DFT results

## ZnSiN2 (R-3m)
DFT (LDA) results
remark: without LO-TO splitting
highest zone-center phonon: 747 cm⁻¹

## Mn2GeS4 (No. 121)
DFT (LDA) results
volume: 19.6 Å³ per atom
experiment: Mn2GeS4 (Pnma): volume = 20.55 Å³/atom (diffraction)